According to DFT-PBEsol, AgMo [Cmmm] (remark: without LO-TO splitting) has a maximum zone-center phonon frequency (no LO-TO splitting) of 211 cm-1.

At the DFT-r2SCAN level, GeSi3 [P3m1] (on the lattice of SnSi3) shows a mean nearest-neighbour distance of 2.466 Å and a ⟨d_NN⟩ (Ge site, 4-fold coordination) of 2.494 Å.

According to rev-vdW-DF2, ReAsF [P-6m2] (at 1.5 GPa) (remark: doubtful: the cell isn't fully relaxed) has a calculated band gap of 0.00 eV.

At the WC level, Mn2MoTi [Fm-3m] shows a density of electronic states g(E) within roughly 0.2 eV on either side of the Fermi level of 0.363 states/eV per atom and an avg. Fermi velocity v_F of 3.424 10⁵ m/s.

At the PET-OMAD-S (machine-learned potential) level, germanium (remark: without LO-TO splitting) shows a maximum zone-center phonon frequency (no LO-TO splitting) of 284 cm-1. Measurements on Ge (Fd-3m) find a highest zone-centre phonon of 300.5 cm⁻¹ (diamond cubic, 300 K, micro-Raman spectroscopy).

According to DFT-PBEsol, MoW3O12 [P4mm] (at a pressure of 16 GPa) (remark: doubtful) has a m_h* (harmonic average over directions) of 1.575 m_0.

At the DFT-PBE level, silver monoxide [P42/mmc] (-1.6% (001) biaxial strain) shows a calculated band gap of 0.00 eV. In experiments on unstrained AgO (P21/c), the band gap is 1.0 eV (lower end of a quoted experimental range).

According to r2SCAN+D3(BJ), rock-salt LiCl [Fm-3m] (-2% biaxial strain in the (001) plane) has an atomic volume of 15.5 Å³ per atom. In experiments on unstrained LiCl (Fm-3m), the volume is 17.00 Å³/atom (diffraction).

At the PBE+D3(BJ) level, GaB5N4P2 [P3m1] shows a lattice parameter a of 2.861 Å, a c-axis length of 19.64 Å, a density ρ of 2.883 g/cm^3 and a mean nearest-neighbour distance of 1.691 Å.

According to PET-OMAD-S (machine-learned potential), CaBaSi4 [P2/m] has an E_form of -0.40 eV/atom.

At the PW91 level, NbAl2 [I4/mmm] shows a density of electronic states g(E) within roughly 0.2 eV on either side of the Fermi level of 0.719 states/eV per atom and an avg. Fermi velocity v_F of 4.474 10⁵ m/s.

At the DFT-PBEsol level, cubic Laves phase Co2Ti (+3% strain applied along the [001] axis) shows an atomic volume of 11.9 Å³ per atom. As measured, unstrained Co2Ti (Fd-3m) has a volume of 12.55 Å³/atom (diffraction).

According to DFT-PBE, GaAuGeSe4 [I-4] has a lowest Γ-point phonon frequency excluding acoustic modes (imaginary reported as negative) of 32.05 cm-1.

At the SevenNet-0 (machine-learned potential) level, LaAuTe2 [R-3m] shows an atomic volume of 30.0 Å³ per atom.

According to DFT (LDA), Mg6S3SeTe2 [P3m1] has an effective mass of electrons of 0.20 m_0.

At the PBE+D3 level, AlGaIn2Sb4 [P1] (remark: doubtful: it includes the strain energy of another functional's geometry) shows a configurational energy (Pm ordering taken as zero) of 0.285 meV atom⁻¹.

According to DFT-PBEsol, NiPt2ZrSi4 [Pm] (+1.2% strain applied along the [001] axis) has an atomic volume of 15.2 Å³ per atom.

At the DFT-PBE level, CrMo2NbN4 [P2/m] (-1.5% (100) biaxial strain) shows a maximum first-shell bond length around chromium of 2.108 Å and an ε_zz (z normal to the (100) plane) of 1.266 %.

At the PET-OMat-S (machine-learned potential) level, Ti3Ta3C4Si2 [P3m1] (-0.8% biaxial strain in the (0001) plane) shows an atomic volume of 12.4 Å³ per atom.

At the SevenNet-l3i5 (machine-learned potential) level, Ta2Co [I4/mcm] (-2% biaxial strain in the (001) plane) shows a strain energy of 10.91 meV atom⁻¹ and a mean in-plane stress σ_∥ (positive = tensile) of -5.626 GPa.

At the DFT-PBEsol level, niobia [Pmmn] shows a m_h* (harmonic average over directions) of 2.172 m_0.

According to DFT-r2SCAN, a nanosheet of PbSTe has a density of electronic states g(E) within roughly 0.2 eV on either side of the Fermi level of 0.834 states/eV per atom.

At the DFT-r2SCAN level, α-quartz silicon dioxide [P3221] shows an E_form of -3.06 eV/atom. Measurements on it find a formation enthalpy of -217 kcal/mol, or -3.137 eV/atom (α-quartz, 298 K).

According to GFN1-xTB (tight binding), Al6SbAs5 [P3m1] has a lowest Γ-point phonon frequency excluding acoustic modes (imaginary reported as negative) of -29.19 cm-1.